Computed values

Compound  Symmetry  Case  lab value  Functional  Result
C6H10Cl4N4Pt  P-1  at 2 GPa  -  r2SCAN+rVV10  calculated E_g (direct) 2.728 eV
AgCu2Au  I-4m2  -  -  EAM (force field)  volume 14.7 Å3/atom
L12 NbRu3  Pm-3m  +1.2% uniaxial strain along [110]  -  PBEsol  volume 14.3 Å3/atom
Ga4AlAs5  I-4  +1% biaxial strain in the (001) plane  -  SCAN  effective mass of electrons 0.06 m_0
CO2  Pnma  started as Pnma  -  r2SCAN0  calculated E_g (direct) 9.565 eV
Bi2Ge3O9  P63/m  +1.5% biaxial strain in the (0001) plane  -  PET-OMat-S+D3(BJ) (machine-learned potential)  energy relative to the unstrained structure 2.072 meV/atom; average in-plane normal stress (+ tensile, − compressive) 1.419 GPa
GaB2P2Sb  P3m1  -  -  PET-OMAD-S (machine-learned potential)  c44 62.83 GPa; Poisson's ratio ν_H in the Hill approximation 0.240; Vickers hardness (empirical model) 10.04 GPa; longitudinal wave velocity of the polycrystalline aggregate 6.459 km s⁻¹; polycrystalline shear wave velocity 3.778 km s⁻¹; θ_D from the mean sound velocity 491.5 K
Nb2WS6  P-6m2  -  -  rev-vdW-DF2  volume 19.2 Å3/atom
C10H8Br2Cl2N2Pt  P-1  at 1 GPa  -  r2SCANh  calculated E_g (direct) 3.002 eV
ZnCuV2  Ama2  -  -  r²SCAN  near-Fermi-level density of states (DOS, window half-width ≈ 0.2 eV) 0.783 states/eV per atom
CoScBaO6  P312  -  -  PBEsol  volume 14.6 Å3/atom
ZrBaO3  I4/mcm  +2.25% shear strain between [100] and [001]  unstrained ZrBaO3 (cubic perovskite, Pm-3m): smallest direct gap 4.89 eV (UV-visible transmittance)  HSE06  calculated E_g (direct) 4.775 eV; median energy of optical transitions 9.889 eV
Sr2ScPt4Ga3  P-4m2  -  -  SevenNet-l3i5 (machine-learned potential)  enthalpy of formation -0.93 eV/atom
LaF3  P63/mmc  +1% uniaxial strain along [0001]  unstrained LaF3 (P-3c1): band gap 9.7 eV  GW (G0W0 from PBEsol)  calculated band-gap energy 10.68 eV
BiTaO4  Cmc21  -  BiTaO4 (P-1): band gap 3.06 eV (powder, UV-vis diffuse reflectance)  r2SCANh  calculated band-gap energy 3.93 eV
C3I3N3  R-3c  -  -  rVV10  ρ_calc 3.965 g/cc; average nearest-neighbor distance 1.602 angstrom; unit-cell edge length a 7.840 angstrom; lattice parameter c 21.66 angstrom; avg. 1NN shell distance (I site) 2.122 angstrom